First-principles data

Crystal & Space group & Case & Method & Remark & Result & measured \\
\hline
trigonal MoReS₃Se & P3m1, trigonal & - & rSCAN & - & mean density of states in a window of roughly ±0.2 eV centred on E_F 0.377 states/eV per atom; degree of spin polarisation around E_F 55.47 %; max. atomic spin moment m_s 0.671 μ_B & - \\
rhombohedral SnGe & R3̄m, rhombohedral & - & PBEsol & - & mean density of states in a window of roughly ±0.2 eV centred on E_F 0.185 states/eV per atom; mean Fermi speed 5.487 10⁵ m/s & - \\
hexagonal MgY₆Ag & P6̄m2, hexagonal & - & PBE & - & mean density of states in a window of roughly ±0.2 eV centred on E_F 1.456 states/eV per atom & - \\
HfNbO4 & P-4m2 & - & r²SCAN & - & mean density of states in a window of roughly ±0.2 eV centred on E_F 0.653 states/eV per atom & - \\
orthorhombic Ti₃CN₂ & Immm, orthorhombic & - & WC & - & mean density of states in a window of roughly ±0.2 eV centred on E_F 0.352 states/eV per atom & - \\
rhombohedral Cu₂Br₃ & R3̄c, rhombohedral & - & PBEsol & - & mean density of states in a window of roughly ±0.2 eV centred on E_F 1.001 states/eV per atom; degree of spin polarisation around E_F -12.09 %; max. atomic spin moment m_s 0.128 μ_B & - \\
C16 Zr₂Rh & - & - & revTPSS & - & mean density of states in a window of roughly ±0.2 eV centred on E_F 1.393 states/eV per atom & - \\
monoclinic CaLaPd₄Ge₄ & C2/m, monoclinic & - & PBEsol & - & mean density of states in a window of roughly ±0.2 eV centred on E_F 0.546 states/eV per atom & - \\
TaNbMo2 & Pmmm & +4.5% shear strain between [010] and [001] & LDA & - & mean density of states in a window of roughly ±0.2 eV centred on E_F 0.615 states/eV per atom; mean Fermi speed 7.151 10⁵ m/s; energy difference ΔE with respect to the unstrained lattice 11.73 meV/atom; shear stress 5.434 GPa & - \\
tetragonal Y₂PCl₃ & P4/mmm, tetragonal & (100) biaxial strain, ε = -1.5% & PBE & doubtful & mean density of states in a window of roughly ±0.2 eV centred on E_F 0.240 states/eV per atom & - \\
MoPtS4 & P-6m2 & on the lattice of MoPtSe4 & LDA & - & mean density of states in a window of roughly ±0.2 eV centred on E_F 0.444 states/eV per atom & - \\
CsCl-type FeAl & - & +1% [001] uniaxial strain & RPBE & - & mean density of states in a window of roughly ±0.2 eV centred on E_F 1.159 states/eV per atom; mean Fermi speed 2.908 10⁵ m/s; degree of spin polarisation around E_F -78.36 %; max. atomic spin moment m_s 0.773 μ_B; energy difference ΔE with respect to the unstrained lattice 0.515 meV/atom; σ (uniaxial, tension positive) 1.310 GPa & unstrained FeAl (Pm-3m): ordered moment 0 μB (for Fe) \\